Simulation summary

Within r2SCAN, a (110) slab of stishovite (SiO2) (d_slab = 11.9 Å) is found to have an electron affinity (EA) of 3.46 eV. In experiments on SiO2 (amorphous), the electron affinity is 0.9 eV (298 K).

Within rev-vdW-DF2, Fe3CoPdNi (Amm2, no. 38) is found to have a theoretical electronic band gap of 0.00 eV.

Within rVV10, a tetragonal LiInO2(110) slab (d_slab = 9.2 Å) (remark: doubtful: it includes the strain energy of another functional's geometry) is found to have a surface formation energy of 1.61 J m-2.

a RuSn2(101) slab (I4/mcm, no. 140) (d_slab = 8.5 Å) was studied in PET-OMat-S (machine-learned potential), where its surface formation energy equals 0.88 J m-2.

a Ti2AuCu(110) slab (P4mm, no. 99) (d_slab = 6.8 Å) was studied in PBE, where its mean density of states in a window of roughly ±0.2 eV centred on EF equals 1.028 states/eV per atom.

Within SevenNet-0 (machine-learned potential), the (11-20) surface of L11 NiCu (R-3m) (6.3 Å film) is found to have a surface formation energy of 1.73 J m-2.

Within PBE, a Ni2GeSi(100) slab (P21, no. 4) (d_slab = 13.8 Å) is found to have a work function Φ of 4.44 eV.

The (001) surface of W2Ag (Fmmm) (13.9 Å film) was studied in PBEsol, where its work function Φ equals 5.76 eV.

The neutral vacancy (site 2 of 2) in 4H-Ge (biaxially strained by -3% in the (0001) plane, supercell of 32 atoms, pure-element chemical potentials) was studied in r2SCAN (remark: doubtful: it includes the strain energy of another functional's geometry), where its defect formation enthalpy ΔHf equals 2.81 eV.

Within PBEsol+D3(BJ), the neutral N vacancy (site 2 of 8) in Si3Ge3N8 (Pm, no. 6) (28-atom simulation cell) is found to have a total spin magnetic moment of the cell of 1 μ_B and a largest single-site spin moment (m_max) of 0.415 μ_B.

Within optB86b-vdW, 1T-VTe2 (remark: doubtful: it includes the strain energy of another functional's geometry) is found to have an E_f of -0.29 eV/atom.

a LuRuB4(010) slab (Pbam, no. 55) (d_slab = 11.4 Å) was studied in r2SCAN, where its surface formation energy equals 3.09 J m-2.

Sb substituting for Si (site 3 of 5) in Ge3Si5 (P3m1) (1 in 20) was studied in PBEsol, where its substitutional energy equals 0.79 eV.

Within PBEsol, a Ti2Al2CN(010) slab (Imm2, no. 44) (d_slab = 6.2 Å) is found to have a nearest-neighbor distance averaged over all atoms of 2.022 Å, a film thickness (nucleus to nucleus) of 4.397 Å and a separation of the closest pair of atoms of 1.988 Å.

Within PET-OMAD-S (machine-learned potential), Cs2PbSnBrCl5 (P4/mmm, no. 123) is found to have an atomic volume of 35.2 A^3/atom.

Within PET-OMat-S (machine-learned potential), TaNb3P4 (Pmm2) is found to have an E_f of -0.98 eV/atom.

Within r2SCAN, C substituting for N (next to 1 Sc and 5 Ti) in ScTi3N4 (Cmmm) (25% C) is found to have a mean density of states in a window of roughly ±0.4 eV centred on EF of 0.293 states/eV per atom.

Within vdW-DF, a 2D form of CuSnO2 (P4mm, no. 99) (2 layers thick) (remark: doubtful) is found to have a mean density of states in a window of roughly ±0.2 eV centred on EF of 0.323 states/eV per atom.

FeO (P42/mmc, no. 131) was studied in SevenNet-l3i5 (machine-learned potential) (remark: not the ground state), where its atomic volume equals 12.7 A^3/atom. Experimentally, FeO (R-3m) has a volume of 10.05 Å³/atom (10 K, diffraction).

Within PBEsol, a Pb atom occupying an In lattice site (5-fold site) in In2O3 (R3m, no. 160) (1-in-14 replacement) is found to have a theoretical gap between the highest occupied and lowest unoccupied levels of 0.000 eV.

a Cu2Al3(10-10) slab (P-3m1, no. 164) (d_slab = 14.4 Å) was studied in PBE, where its work function Φ equals 4.61 eV.

Within PBE, MgZnO2 (P4/mmm, no. 123) is found to have a unit cell dimension a of 3.040 Å, a unit cell dimension c of 4.290 Å, a theoretical density of 5.096 g/cm^3, a nearest-neighbor distance averaged over all atoms of 2.145 Å and a separation of the closest pair of atoms of 2.145 Å.

a Hg3S2Se(010) slab (Cm, no. 8) (d_slab = 6.3 Å) was studied in HSE06, where its theoretical Eg (direct) equals 1.634 eV.

Within PBE0, Cs2SnPbI6 (Pmn21, no. 31) is found to have a theoretical electronic band gap of 3.57 eV. Experimentally, CsPb0.5Sn0.5I3 (alloy, Pnma) has a band gap of 1.34 eV (film, optical absorption).

Within PBE, ZrSi3O8 (Fmm2, no. 42) is found to have a unit cell dimension a of 5.487 Å, a unit-cell edge length b of 13.02 Å, a unit cell dimension c of 14.03 Å, a theoretical density of 2.010 g/cm^3, a nearest-neighbor distance averaged over all atoms of 1.651 Å and an average nearest-neighbor distance around Si (CN = 4) of 1.627 Å.

Within MS2, the neutral N vacancy (next to 3 Al and 3 Sc) in ScInAl2N4 (R3m, no. 160) (32-atom supercell, referenced to the pure elements) (remark: doubtful: it includes the strain energy of another functional's geometry) is found to have a defect formation enthalpy ΔHf of 4.41 eV.

Within PBEsol, GeSiO4 (Pc, no. 7) is found to have an average nearest-neighbor distance around Ge (CN = 4) of 1.748 Å.

A neutral Sn-on-Ge antisite defect in SnGe2SiO8 (C2/m, no. 12) (36-atom supercell, referenced to the pure elements) was studied in PBE+rVV10L (remark: doubtful: it includes the strain energy of another functional's geometry), where its defect formation enthalpy ΔHf equals 0.84 eV.

a wurtzite InP(11-20) slab (d_slab = 8.4 Å) was studied in PBE+D4, where its electron affinity (EA) equals 3.88 eV. Experiment gives InP (F-43m) an electron affinity of 4.35 eV.

Neutral interstitial H in In4P3Sb (I-42m, no. 121) (32-atom supercell, referenced to the pure elements) was studied in MACE-MPA-0 (machine-learned potential), where its defect formation enthalpy ΔHf equals 0.88 eV.

an AuCuSb(010) slab (Pmm2, no. 25) (d_slab = 10.5 Å) was studied in PET-OMat-S (machine-learned potential), where its surface formation energy equals 0.61 J m-2.

thortveitite-type Cd2As2O7 was studied in MACE-MPA-0 (machine-learned potential), where its atomic volume equals 14.5 A^3/atom. Measurements on Cd2As2O7 (C2/m) find a volume of 13.55 Å³/atom (293 K, diffraction).